Calculated properties

We ran r2SCAN on N₃Sc₄Si (P6₃/mmc) and found that its volume per atom is 13.2 Å3/atom.
We ran r2SCAN+rVV10 on PuBr3-type dysprosium trichloride and found that its volume per atom is 23.5 Å3/atom. As measured, DyCl3 (Cmcm) has a volume of 23.97 Å³/atom (diffraction).
We ran r2SCAN on BeCd₃Te₄ (P4̄3m) and found that its volume per atom is 31.7 Å3/atom.
We ran r2SCAN+rVV10 on AgKTe₃Zr (Cmcm) and found that its volume per atom is 30.0 Å3/atom.
We ran r2SCAN on Cd₄O₃Se (I4̄2m) and found that its volume per atom is 18.6 Å3/atom.
We ran r2SCAN on Au₄Ba₃Ge₄ (Immm) and found that its volume per atom is 25.6 Å3/atom.
We ran r2SCAN on CuGeHo₃S₇ (P6₃) and found that its volume per atom is 20.2 Å3/atom.
We ran r2SCAN on AgMg2GaTe4 (I-42m) and found that its volume per atom is 32.2 Å3/atom.